Computed values

With rVV10, we obtain for C2N4O4Te3 (#15) (under 3 GPa) (remark: doubtful: the cell isn't fully relaxed) a volume of 15.3 Å³ per atom.

Measurements on CuSe (P63/mmc) find a volume of 19.31 Å³/atom (diffraction). With N12, we obtain for CuSe (#87) a volume of 20.5 Å³ per atom.

Calculations on Ba4Au2BiP (#47) with DFT-PBEsol yield a volume of 31.4 Å³ per atom.

Calculations on Mn6CoAl (#123) with DFT (LDA) (remark: doubtful) yield a volume of 10.5 Å³ per atom.